We ran r2SCAN meta-GGA on Mn3Co2Si3 (space group No. 193) and found that its total magnetic moment per atom is 1.29 μ_B/atom.

When Ga2HfS4 (space group No. 194) is calculated with r2SCAN+rVV10, the formation energy from the elements is -1.22 eV atom⁻¹.

When KLiB2O4 (space group No. 31) is calculated with HSE06 hybrid DFT, the volume is 12.1 Å3/atom.

We ran r2SCAN+rVV10 on KFe3CuAs4 (space group No. 3) and found that its formation energy from the elements is -0.13 eV atom⁻¹.

We ran HSE06 hybrid DFT on Ca2BeN2 (space group No. 139) and found that its computed E_g is 2.02 eV.

We ran r2SCAN+U on NiMoF6 (space group No. 148) and found that its computed direct band gap is 2.01 eV.

When AgPbAuTeSe (space group Cmc21) is calculated with r2SCAN+rVV10, the formation energy from the elements is -0.19 eV atom⁻¹.

We ran HSE06 hybrid DFT on NaMgBi (space group No. 36) and found that its computed direct band gap is 0.34 eV.

When Tl2Hg3Se4 (space group No. 62) is calculated with r2SCAN+rVV10, the rigidity modulus is 12 GPa and the E is 32 GPa.

We ran r2SCAN meta-GGA on GdIr2Be2 (space group No. 139) and found that its bulk elastic modulus is 114 GPa.

When LiYbSb (space group No. 189) is calculated with r2SCAN meta-GGA, the calculated density is 6.91 g/cm^3, the formation energy with respect to competing phases is -68 meV/atom, the cohesion energy is 3.11 eV atom⁻¹ and the electronic DOS g(E_F) is 0.18 per eV per atom.

We ran r2SCAN meta-GGA on MnCrVS3 (space group No. 9) and found that its largest atomic magnetic moment is 4.19 Bohr magnetons, its μ_0M_s is 0.00 T and its ferromagnetic stabilization energy relative to the lowest competing magnetic order is -177.9 meV per magnetic atom.

When Cr2BeB6 (space group No. 191) (spin-unpolarized) is calculated with r2SCAN meta-GGA, the bulk elastic modulus is 273 GPa.

When β-SbO2 (space group No. 15) is calculated with r2SCAN+rVV10, the calculated density is 6.72 g/cm^3, the formation energy with respect to competing phases is -92 meV/atom and the cohesion energy is 4.40 eV atom⁻¹. Measurements on SbO2 (phase not stated) find a density of 6.641 g/cm³ (powder, specific gravity, heated at 740-830 C for 21 h) and a cohesive energy of 4.1853 eV per atom (0 K).

When Cs4SrSn3Se9 (space group R3) is calculated with DFT (PBE), the volume is 37.6 Å3/atom. When it is measured, the volume is 34.71 Å³/atom (293 K, diffraction).

We ran PBEsol+DMFT at 600 K on LiCu3O4 (space group No. 65) (double counting: following, kelvin: 600) and found that its magnetic-ion contribution to the states at the poorer edge of the DMFT gap (0 if there is no gap or a wide band sets it) is 0.0 %.

When KBe2PS (space group I4mm) is calculated with r2SCAN meta-GGA, the calculated density is 2.25 g/cm^3.

When K2RuSbO6 (space group No. 123) is calculated with r2SCAN meta-GGA, the largest atomic magnetic moment is 1.31 Bohr magnetons, the μ_0M_s is 0.00 T, the Fermi-level spin polarization magnitude is 0.0 % and the ferromagnetic stabilization energy relative to the lowest competing magnetic order is -206.7 meV per magnetic atom.

When RbCuO2 (space group No. 47) is calculated with r2SCAN+rVV10, the calculated density is 4.92 g/cm^3, the formation energy with respect to competing phases is 69 meV/atom and the cohesion energy is 3.75 eV atom⁻¹.

When NaZrS2 (space group R-3m) is calculated with r2SCAN meta-GGA, the formation energy from the elements is -1.74 eV atom⁻¹.

We ran r2SCAN meta-GGA on GdCo2Ni3 (space group No. 191) and found that its volume is 13.5 Å3/atom.

When KLiS (space group No. 216) is calculated with DFT (PBE), the volume is 21.9 Å3/atom.

When LiMgAlAs2 (space group P3m1) is calculated with DFT (PBE), the formation energy from the elements is -0.57 eV atom⁻¹.

We ran r2SCAN+rVV10 on Ba3Mn9Sb2As6 (space group No. 44) and found that its calculated density is 5.68 g/cm^3, its formation energy with respect to competing phases is 28 meV/atom and its cohesion energy is 3.86 eV atom⁻¹.